{"formula": "B6 Cr1 Li2 Mg1 P12 Re2 (001)", "sg": "Cm", "case": "spin-restricted", "xc": "r2SCAN", "surface energy σ [J/m2]": 1.02}
{"formula": "Ag2 Al1 In1 O4", "sg": "P-3m1", "xc": "HSE06", "magnetization M [μB/atom]": 0.00}
{"formula": "beta-cristobalite-type germania", "sg": "I-42d", "case": "temperature: 300", "xc": "r2SCAN", "r2SCAN Boltzmann-transport lattice thermal conductivity κ_l along the best-conducting direction at 300 K [W m⁻¹ K⁻¹]": 11.96, "average lattice thermal conductivity κ_L at 300 K without isotope scattering (Boltzmann transport equation, r2SCAN) [W m⁻¹ K⁻¹]": 10.78, "four-phonon scattering fraction for heat-carrying modes at 300 K from the Boltzmann transport equation with r2SCAN [%]": 40.6, "mean free path above which phonons carry half of the heat at 300 K (Boltzmann transport, r²SCAN) [nm]": 23.6, "phononic thermal conductivity κ_ph parallel to the crystallographic a axis at 300 K from the BTE at the r2SCAN level [W m⁻¹ K⁻¹]": 11.96, "κ_L along b at 300 K (r2SCAN, phonon BTE) [W m⁻¹ K⁻¹]": 11.96, "lab value": "GeO2 (P42/mnm): thermal conductivity 52.9 W/(m K) (film, 1100 nm, along c, 300 K, time-domain thermoreflectance)"}
{"formula": "C14 SrMg2", "sg": "P63/mmc", "case": "(10-12) surface", "xc": "r2SCAN", "work function [eV]": 2.74}
{"formula": "Cd1 Cu2 Ge1 S2 Se2", "sg": "C2", "xc": "r2SCAN", "calculated minimum direct band gap [eV]": 0.44}
{"formula": "O1 Sn3 Ti5", "sg": "P6_3/mcm", "case": "spin-orbit: if heavy", "xc": "Ziman's formula (on r²SCAN's electron-phonon coupling, with PBEsol's spin-orbit correction)", "relative increase in electron-phonon resistivity with temperature at 300 K in r²SCAN (spin-orbit correction included, if any) [% per K]": 0.378}
{"formula": "Cu3 Ge1 O4", "sg": "C2/m", "xc": "r²SCAN+U", "calculated minimum direct band gap [eV]": 1.56}
{"formula": "ZrNb9", "sg": "P4/m", "xc": "r2SCAN", "mean atomic volume [Å^3/atom]": 18.5}
{"formula": "C6 Ca2 Y1", "sg": "Immm", "xc": "r2SCAN", "polarization-dependent reflectance difference (633 nm) [points]": 59, "mean interband contribution to Im ε between 800 and 2500 nm": 0.5, "mean absorption cross section per unit volume of a small sphere in water at wavelengths from 700 to 1350 nm [μm² per μm³]": 44.7, "mean absorption cross section per unit volume of a small sphere in water at wavelengths from 400 to 700 nm [μm² per μm³]": 4.2}
{"formula": "In1 Te3", "sg": "Im-3m", "xc": "r²SCAN+rVV10", "Drude plasma frequency for E ∥ a [eV]": 7.36, "ω_p (E ∥ b) [eV]": 7.36, "plasma frequency along the c axis [eV]": 7.36, "maximum plasma frequency over all directions [eV]": 7.36}
{"formula": "Ca1 Te2 Y1", "sg": "P4/nmm", "xc": "r²SCAN+rVV10", "mean atomic volume [Å^3/atom]": 30.2}
{"formula": "Ba3 Hf2 K1 Nb2 O12", "sg": "P-4m2", "xc": "r²SCAN+rVV10", "shear modulus G [GPa]": 108, "E-modulus [GPa]": 272}
{"formula": "B7 Cs3 O12", "sg": "R3m", "xc": "PBEsol", "ρ_calc [g/cc]": 3.64}
{"formula": "K2 O6 Te1 W1", "sg": "P2_1/m", "xc": "HSE06", "calculated band gap [eV]": 4.43}
{"formula": "Pd2 S4 Zr1", "sg": "I4_1/a", "xc": "r2SCAN", "mean atomic volume [Å^3/atom]": 18.1}
{"formula": "Mg3 Se2 Te2", "sg": "P2_1/c", "case": "gap: HSE06, wavelength: 589, thickness: 500", "xc": "r2SCAN", "calculated Kane energy parameter of the lowest vertical band-to-band transition [eV]": 0.10}
{"formula": "In3 Ir5 S12", "sg": "Cc", "xc": "r²SCAN+rVV10", "ρ_calc [g/cc]": 6.99, "E_hull (compound itself excluded from the hull) [meV/atom]": 42, "cohesive energy (E_coh) [eV/atom]": 4.69}
{"formula": "S1 Se2", "sg": "C2", "case": "temperature: 600, bands: hse06, carriers: holes, doping: 19", "xc": "phonons at Γ and the response to a field (r²SCAN)", "ε_static as supplied to AMSET": 6.9, "effective polar optical phonon energy ħω_po [meV]": 19}
{"formula": "Br3 Hf2 I1 Mg2 Te4", "sg": "P3m1", "xc": "HSE06", "calculated minimum direct band gap [eV]": 1.12}
{"formula": "Pt2 Te1", "sg": "P6_3/mmc", "xc": "r2SCAN", "root mean square Fermi velocity [10⁵ m/s]": 7.55, "Drude plasma frequency for E ∥ a [eV]": 5.60, "ω_p (E ∥ b) [eV]": 5.60, "plasma frequency along the c axis [eV]": 7.00}
{"formula": "Ruddlesden-Popper Ba2RuO4", "xc": "r2SCAN", "mean atomic volume [Å^3/atom]": 15.3}
{"formula": "C15 LaMg2", "sg": "Fd-3m", "xc": "r2SCAN", "formation energy per atom [eV/atom]": -0.15}
{"formula": "Co1 Mn3 Ni2", "sg": "P-3m1", "xc": "r2SCAN", "magnetization M [μB/atom]": 2.33}
{"formula": "BaNbVO6", "sg": "Pmc21", "xc": "r²SCAN+rVV10", "formation energy per atom [eV/atom]": -2.98}